Calculated properties

crystal	space group	case	theory	result	lab value
C<sub>16</sub>H<sub>8</sub>N<sub>2</sub>	P-1	P = 2 GPa	HSE06+D3	volume 9.3 Å³ per atom	C16H8N2 (P-1) at ambient pressure: volume 10.38 Å³/atom (103 K, diffraction)
francium palladium fluoride (Fr<sub>2</sub>PdF<sub>5</sub>)	P4/mmm	(001) plane strained biaxially by +1%	MS-B86bl	density of states within about 0.2 eV of the Fermi level 0.071 states/eV per atom	-